Computed values

Calculations on LaAu₂Al₄Ge (space group P4/nmm) with r²SCAN yield an electrons per atom (filled shells, La 5d) of 2.2, a band centre from the Fermi level (filled shells, La 5d) of -2.79 eV, an electrons per atom (filled shells, La 4f) of 0.2, a band centre from the Fermi level (filled shells, La 4f) of -1.79 eV, an electrons per atom (filled shells, Au 5d) of 9.5 and a band centre from the Fermi level (filled shells, Au 5d) of -6.34 eV.

With r²SCAN, we obtain for ScRhIrAl (space group F-43m) a nearest neighbours (Rh–Al) of 2.68 Å, a nearest neighbours (Sc–Ir) of 2.68 Å and a nearest neighbours (Sc–Rh) of 2.68 Å.

With r²SCAN, we obtain for Hf₂Si (space group I4/mcm) a mean Bader basin volume (Hf) of 17.5 Å³ and a mean Bader basin volume (Si) of 20.6 Å³.

Calculations on Hg₃MoTe₂F₆ (space group C2/m) with r²SCAN+U+rVV10 shifted to the HSE06 gap yield a calculated onset above band gap of 0.65 eV, an onset of direct absorption at 10 per μm of 3.34 eV, a direct absorption at 589 nm of 0.34 per μm and an efficiency of an ideal solar cell 0.5 μm thick by direct absorption of 10.3 %.

Calculations on Rb₅P₄ (space group C2/m) with HSE yield a calculated band gap of 0.66 eV.

With r²SCAN+U, we obtain for CaMnIn4O8 (space group R3m) an elastic constant (C11) of 219 GPa, an elastic constant (C12) of 116 GPa, an elastic constant (C13) of 101 GPa, an elastic constant (C33) of 205 GPa, an elastic constant (C44) of 33.7 GPa and an elastic constant (C14) of 16.3 GPa.

With r²SCAN, we obtain for Sr₂PtAu₃In₄ (space group P4̄m2) a permittivity at 633 nm (ε1) of -15 and a permittivity at 633 nm (ε2) of 14.

Calculations on Ba₂OS (space group Pnma) with r²SCAN+rVV10 yield an energy of formation of -2.51 eV per atom.

Calculations on Ta4BS5 (space group C2/m) with r²SCAN yield an elastic constant (C46) of -10.8 GPa.

With HSE, we obtain for Ag₃Fe(CN)₆ (space group P3̄1m) a sizes of the largest moments within atomic spheres (Fe) of 0.90 μB.

Calculations on Pt(SO4)2 (space group P21/c) with r²SCAN+rVV10 yield an energy of formation of -1.01 eV per atom.

With HSE, we obtain for Cu₂AlCrO₄ (space group P3̄m1) a calculated band gap of 3.54 eV. Experimentally, Cu2AlCrO4 (alloy, R-3m) has a smallest direct gap of 3.17 eV (film, transmittance).

Calculations on Ir-193 Moessbauer spectrometry of La₄Mg₃Ir₂ (space group P2/m) with r²SCAN yield an isomer shift against Ir metal (Ir) of 2.41 mm/s.

Calculations on Ba₂Hg(BO₃)₂ (space group C2/m) with r²SCAN yield a calculated band gap of 1.92 eV.

Calculations on YScAg4 (space group P4/mmm) with r²SCAN yield a calculated band gap of 0.00 eV.

Calculations on In2MoSbO8 (space group Cmmm) with r²SCAN+U yield an electron mass (along a) of 1.7 m_e, an electron mass (along c) of 2.3 m_e and an electron mass (along b) of 3.3 m_e.